Calculated properties

## TaW4MoC6 in P3m1
PET-MAD-S 1.6 (machine-learned potential) results
heat of formation: 0.34 eV/atom

## Hf4Zn2Sn5 in P2/m
r2SCAN results
heat of formation: -0.17 eV/atom

## Sn2PSe2 in R-3m
LDA results
remark: doubtful: it includes the strain energy of another functional's geometry
heat of formation: -0.26 eV/atom

## TaZrCN in R-3m
LDA results
remark: doubtful: it includes the strain energy of another functional's geometry
heat of formation: -1.31 eV/atom

## Zn3SnO in Pm-3m
AM05 results
remark: doubtful: it includes the strain energy of another functional's geometry
heat of formation: -0.09 eV/atom

## bismuth monotelluride in Fm-3m
AM05 results
heat of formation: -0.08 eV/atom
observed: BiTe (P-3m1): formation enthalpy = -34 kJ/mol (298 K, EMF of concentration cells)

## TlCuSe in P4/nmm
rev-vdW-DF2 results
heat of formation: -0.23 eV/atom
observed: formation enthalpy = -81.37 kJ/mol (298 K, EMF of cells with a Cu+ solid electrolyte)

## chalcopyrite lithium thioindate
r2SCAN results
heat of formation: -1.15 eV/atom

## Sc2NbSbO8 in Cmmm
PBEsol results
heat of formation: -2.77 eV/atom

## Cd6S4SeTe in Cm
LDA results
remark: doubtful: it includes the strain energy of another functional's geometry
heat of formation: -0.56 eV/atom

## MnCoF6 in R-3
WC results
remark: doubtful: it includes the strain energy of another functional's geometry
heat of formation: -2.20 eV/atom

## Nb6Mg3Ag in Amm2
HSE06 results
heat of formation: 0.13 eV/atom

## Fe6CGe2 in P-62m
r2SCAN results
heat of formation: 0.08 eV/atom

## Sc4RuCo3 in P4/mmm
LDA results
remark: doubtful: it includes the strain energy of another functional's geometry
heat of formation: -0.46 eV/atom

## Pd3Mg7 in Im-3m
SevenNet-l3i5 (machine-learned potential) results
heat of formation: -0.43 eV/atom

## YHfFe2CGe2 in Cm
mBEEF results
remark: doubtful: it includes the strain energy of another functional's geometry
heat of formation: -0.48 eV/atom

## KCuBi2O2S2 in P-4m2
r²SCAN+D3(BJ) results
heat of formation: -0.73 eV/atom

## CoAuPd4Sn6 in P-3m1
r2SCAN results
heat of formation: -0.32 eV/atom

## Hf3V2O10 in R-3m
r2SCAN results
heat of formation: -3.20 eV/atom

## Sc2CuGe3 in P-6m2
PBEsol results
heat of formation: -0.52 eV/atom

## Fe2Pt3Cu2 in C2/m
MACE-MPA-0 (machine-learned potential) results
heat of formation: -0.14 eV/atom

## MnAl6Ge2 in P-62m
HSE06 results
remark: doubtful: it includes the strain energy of another functional's geometry
heat of formation: 0.13 eV/atom

## In3Al2P2As3 in Imm2
PET-MAD-S 1.6+D3(BJ) (machine-learned potential) results
heat of formation: -0.45 eV/atom

## ZrWSe2Te2 in P-3m1
r2SCAN results
remark: doubtful: it includes the strain energy of another functional's geometry
heat of formation: -0.54 eV/atom